First-principles data

When VZrTi2N4 [C2/m, No. 12] is calculated with DFT-r2SCAN, the density ρ is 6.014 g/cm³, the nearest-neighbor distance averaged over all atoms is 2.088 Å, the a-axis length is 10.14 Å, the lattice parameter b is 3.075 Å, the c-axis length is 5.288 Å and the ∠(a, c) of the conventional cell is 99.96 °.

When Ru2CoPtSi8 [R-3m, No. 166] is calculated with DFT-PBE, the average DOS within approximately ±0.4 eV of the Fermi level is 0.416 states/eV per atom.

We ran SevenNet-0 (machine-learned potential) on Mn4HgPb [P-6m2, No. 187] (biaxially strained by -2.4% in the (10-10) plane) and found that its volume is 17.8 Å³ per atom.

Experiment gives CdTe (P63mc) a band gap of 1.47 eV (film, UV-Vis absorption). When hexagonal cadmium telluride is calculated with HSE06@PBE, the calculated smallest direct gap is 1.484 eV.